Computed values

Formula  Space group  Case  Method  Remark  Result  experiment
HfTiInN  P3̄m1, #164  -  r2SCAN, with independent particles  -  film's extinction coefficient k at 193 nm 2.00; film's refractive index n at 193 nm 1.46  -
Cu₂SiSe₃  Cc, #9  bands: hse06, direction: fastest, kelvin: 300, field: 20, length: 50, mass: 0.25  ensemble Monte Carlo (on r2SCAN's valleys corrected by HSE06, with an input set by hand)  with an input chosen by hand  electron mobility along the field by Monte Carlo 620 cm²/(V s)  -
Mg₄CuIn₃(001) surface  P4/mmm, #123  -  DFT-r2SCAN  -  surface energy 0.75 J/m2  -
Nd2O3  Ia-3  -  r2SCANh  -  static dielectric constant 13.8  Nd2O3 (P-3m1): static permittivity 16 (single crystal, 298 K)
delta-GaSe  P6₃mc, #186  -  r2SCAN+D4  -  volume 24.7 Å³/atom  volume 24.41 Å³/atom (diffraction)
MgHf₂  I4/mmm, #139  -  DFT-r2SCAN  -  density 9.31 g/cm³; energy above competing phases 18 meV/atom; cohesive energy 4.80 eV/atom; states at Fermi level 0.43 per eV per atom  -
rock-salt PbTe  Fm-3m  (311) surface  r2SCAN+rVV10  -  surface energy 0.45 J/m2  -
Co₅Al₆  Immm, #71  -  r2SCAN+DMFT at 600 K with a fixed double counting  -  resistivity's change with a tenth of the assumed scattering rate 86 %  -
BaZr2O5  Pnma  -  r2SCANh  without LO-TO splitting  highest zone-center phonon 791 cm-1  -
ZnGa₄As₄S(112̄6) surface  R3m, #160  -  DFT-r2SCAN  may be polar  surface energy 0.91 J/m2  -
Ge₂Po  Cmcm, #63  -  r2SCAN+D4  -  formation energy 0.08 eV/atom  -
Y₄As₃S  I4/mmm, #139  -  r2SCAN+rVV10  -  magnetic moment 0.00 μB/atom  -
BeTe  F4̄3m, #216  temperature: 300  Boltzmann equation in PET-MAD, on a structure that the potential relaxed and DFT didn't  -  mean lattice thermal conductivity at 300 K by the Boltzmann equation in a learned potential 74.89 W/(m K); lattice thermal conductivity in its best direction at 300 K by the Boltzmann equation in a learned potential 74.89 W/(m K); lattice thermal conductivity in its worst direction at 300 K by the Boltzmann equation in a learned potential 74.89 W/(m K); ratio of the best direction's lattice thermal conductivity to the worst's at 300 K by the Boltzmann equation in a learned potential 1.00; mean lattice thermal conductivity with one isotope of each element at 300 K by the Boltzmann equation in a learned potential 122.83 W/(m K); mean width of the phonons, as a share of their frequency, at 300 K by the Boltzmann equation in a learned potential 0.30 %  -
Pr₂SbO₂  I4/mmm, #139  -  DFT-PBEsol  4f levels left out  calculated band gap 0.00 eV  -
huntite-type YGa₃(BO₃)₄  R32, #155  -  DFT-r2SCAN  -  bulk modulus 196 GPa  -
BeCdSn2P4  I-4  -  DFT-HSE06  -  lattice thermal conductivity in its best direction at 300 K by the Boltzmann equation in HSE06 20.55 W/(m K)  -